We ran LDA on TiMoCN in R3m and found that its volume is 9.6 Å3/atom. We ran GGA-PBEsol on Co3Cu in P63/mmc and found that its volume is 10.6 Å3/atom. We ran r²SCAN on LuAg4 in I4/m and found that its volume is 18.6 Å3/atom. As measured, LuAg4 (I4/m) has a volume of 18.50 Å³/atom (diffraction). When Ca$_3$V$_2$O$_6$ in R$\bar{3}$c is calculated with GGA-PBEsol (remark: doubtful), the volume is 11.4 Å3/atom. When C$_6$H$_4$F$_8$N$_2$O$_6$ in P$\bar{1}$ (P = 2 GPa) is calculated with rVV10 (remark: doubtful: the cell isn't fully relaxed), the volume is 9.5 Å3/atom. Experimentally, C6H4F8N2O6 (P-1) at ambient pressure has a volume of 11.69 Å³/atom (293 K, diffraction). We ran GGA-PBEsol on TiCo2Al5 in P2/m and found that its volume is 13.6 Å3/atom. When LiLa$_2$FeO$_6$ in R$\bar{3}$ is calculated with r²SCAN+rVV10 (remark: not the ground state), the volume is 11.1 Å3/atom. We ran GGA-PBEsol on NaBr in P6$_3$/mmc (P = 3 GPa) and found that its volume is 27.9 Å3/atom. Experimentally, NaBr (Fm-3m) at ambient pressure has a volume of 26.64 Å³/atom (diffraction). When Fe$_3$MnNi$_{12}$ in P4/mmm is calculated with r²SCAN, the volume is 10.9 Å3/atom. When CaPdF$_5$ in Immm is calculated with r²SCAN, the volume is 15.6 Å3/atom. We ran HSE on MgHgGe$_2$P$_4$ in I$\bar{4}$ (-2.4% axial strain in the [001] direction) and found that its volume is 21.9 Å3/atom. We ran r²SCAN+D3(BJ) on AuAgBr$_5$ in C2/m and found that its volume is 31.8 Å3/atom. When SrAuAs in P$\bar{6}$m2 ((0001) plane strained biaxially by +1.6%) is calculated with LDA, the volume is 23.8 Å3/atom. We ran GGA-PBEsol on Pb$_2$STe in C2/m and found that its volume is 29.2 Å3/atom. We ran GGA-PBEsol on MnRu$_2$PdCo$_2$ in P4mm (remark: not the ground state) and found that its volume is 12.3 Å3/atom. When V$_2$Se$_5$ in Pmmn is calculated with HSE06+D3(BJ), the volume is 26.7 Å3/atom.